Computed values

AgCuPS<sub>4</sub> [I-4, tetragonal], -4.5% equibiaxial strain in (001), other strain components zero by DFT (r2SCAN) -> average nearest-neighbour interatomic distance 2.124 Å, distance from silver to the closest atom in its first coordination shell 2.455 Å, longest Ag bond length in the first coordination shell 2.455 Å
NbW<sub>3</sub> [Immm, orthorhombic], at a pressure of 4 GPa by rev-vdW-DF2 -> mean atomic volume 16 A^3/atom
Mn<sub>3</sub>FeB<sub>4</sub> [Pm, monoclinic] by DFT (PBEsol) -> net spin moment 0.9 μB per atom
Ta<sub>2</sub>CrMn<sub>2</sub>Co [C2/m, monoclinic] by WC (remark: doubtful: it includes the strain energy of another functional's geometry) -> enthalpy of formation -0.2 eV atom⁻¹
Ta<sub>2</sub>HfC<sub>3</sub> [Immm, orthorhombic] by SG4 -> enthalpy of formation -0.8 eV atom⁻¹
gamma′-gallium(II) selenide [R-3m, rhombohedral], -4.5% equibiaxial strain in (0001), other strain components zero by rev-vdW-DF2 -> calculated E<sub>g</sub>^dir 1.462 eV [experimental value: unstrained GaSe (ε, P-6m2): smallest direct gap = 2.03 eV (single crystal, optical absorption)]
Mg<sub>3</sub>Cd<sub>3</sub>Zn<sub>2</sub>O<sub>8</sub> [P4mm, tetragonal] by MACE-MPA-0 (machine-learned potential) -> stiffness matrix element C44 58.52 GPa, ν<sub>H</sub> 0.323, longitudinal wave velocity of the polycrystalline aggregate 5.874 km s⁻¹, transverse sound velocity v<sub>t</sub> of the polycrystalline aggregate 3.003 km s⁻¹, Θ<sub>D</sub> (elastic) 444.2 K
Pt2Mo-type MoNi<sub>2</sub>, -4.5% equibiaxial strain in (001), other strain components zero by PET-OMAD-S (machine-learned potential) -> lowest optical-branch frequency at the BZ center (negative for an imaginary mode) 208.2 cm^-1
strontium orthosilicate (Sr<sub>2</sub>SiO<sub>4</sub>) [Fddd, orthorhombic] by hybrid DFT (HSE06) -> incompressibility 90 GPa
CaHfIrAl [F-43m, cubic] by DFT (r2SCAN) -> density 10.18 g/cc, average nearest-neighbour interatomic distance 2.851 Å, lattice constant a 6.585 Å, average of the 8 shortest interatomic distances from the Ca site 2.851 Å
Na<sub>3</sub>TeO<sub>3</sub>F<sub>3</sub> [R3, rhombohedral] by r2SCAN+D4 -> CBM effective mass 0.69 m_0
CoNiVSi<sub>3</sub> [I2<sub>1</sub>2<sub>1</sub>2<sub>1</sub>, orthorhombic] by hybrid DFT (HSE06) -> incompressibility 198 GPa
zinc telluride (ZnTe) [P-3m1, trigonal] by DFT-LDA -> mean atomic volume 27 A^3/atom [experimental value: ZnTe (F-43m): volume = 28.22 Å³/atom (diffraction)]
rock-salt TiN [Fm-3m], +1% biaxial strain in the (001) plane by DFT (PBEsol) -> ρ<sub>0λ</sub> within the basal plane 6.075 10⁻¹⁶ Ω m², ρλ figure of merit for c-axis transport 5.935 10⁻¹⁶ Ω m², E<sub>strained</sub> − E<sub>unstrained</sub> 4.160 meV/atom, mean biaxial stress (tension positive) 6.908 GPa
Ti<sub>2</sub>RuZn [P4/mmm, tetragonal], +2% strain along the [001] axis, no transverse cell relaxation by PET-OMAD-S (machine-learned potential) -> lowest optical-branch frequency at the BZ center (negative for an imaginary mode) 131.9 cm^-1
Ru3ZnGa2 [P4/mmm] by DFT (PBEsol) -> lowest optical-branch frequency at the BZ center (negative for an imaginary mode) 114.2 cm^-1
W2IrNi [Pmm2], +3% uniaxial strain along [100], other dimensions held by hybrid DFT (HSE06) -> calculated electronic band gap 0.0 eV
TaVCu<sub>6</sub>Zn<sub>4</sub> [I4/mmm, tetragonal], at a pressure of 10 GPa by DFT (r2SCAN) (remark: without LO-TO splitting) -> highest phonon wavenumber at q = 0 (without LO–TO splitting) 307 cm^-1
Ba<sub>3</sub>NiO<sub>4</sub> [R-3c, rhombohedral] by DFT (PBEsol) (remark: without LO-TO splitting) -> highest phonon wavenumber at q = 0 (without LO–TO splitting) 602 cm^-1
chalcopyrite MgSnP<sub>2</sub>, +2.4% axial strain in the [110] direction by DFT (PBEsol) -> E<sub>strained</sub> − E<sub>unstrained</sub> 2.850 meV/atom, longitudinal stress in uniaxial tension (+) or compression (−) 1.522 GPa
ordered Ga<sub>0.5</sub>Al<sub>0.5</sub>Bi [I-42d, tetragonal] by r2SCAN+D4 -> enthalpy of formation 0.0 eV atom⁻¹
Sr2IrRhN2 [Pmmm] by PET-OMat-S (machine-learned potential) -> lowest optical-branch frequency at the BZ center (negative for an imaginary mode) 63.71 cm^-1
Ti2O [P42/mnm] by SevenNet-l3i5 (machine-learned potential) -> enthalpy of formation -1.8 eV atom⁻¹
WMoIrNi [Pmmm, orthorhombic] by hybrid DFT (HSE06) -> calculated electronic band gap 0.0 eV
CaIr<sub>2</sub>SiPb [I4mm, tetragonal] by N12 -> lowest optical-branch frequency at the BZ center (negative for an imaginary mode) 91.36 cm^-1
La<sub>2</sub>PtGe<sub>3</sub> [Imm2, orthorhombic] by DFT (PBEsol) -> lowest optical-branch frequency at the BZ center (negative for an imaginary mode) 13.05 cm^-1
tin(IV) sulfide (SnS<sub>2</sub>) [R-3m, rhombohedral] by DFT-LDA -> mean atomic volume 21 A^3/atom
Ag2B [Pnnm] by PET-OMat-S (machine-learned potential) -> lowest optical-branch frequency at the BZ center (negative for an imaginary mode) 38.07 cm^-1
BaAuAl<sub>2</sub>Ge [I4mm, tetragonal] by DFT (r2SCAN) -> ρ(300 K) 27 micro-ohm cm
IrCoSi<sub>2</sub> [Pmn2<sub>1</sub>, orthorhombic] by DFT (PBEsol) -> lowest optical-branch frequency at the BZ center (negative for an imaginary mode) 96.11 cm^-1
NbW<sub>4</sub>Mo [C2/m, monoclinic], -1.5% axial strain in the [010] direction by DFT (PBEsol) -> mean atomic volume 16 A^3/atom
In<sub>2</sub>TaNbO<sub>8</sub> [P2, monoclinic], -0.75% (010) biaxial strain by DFT (PBEsol) -> mean atomic volume 12 A^3/atom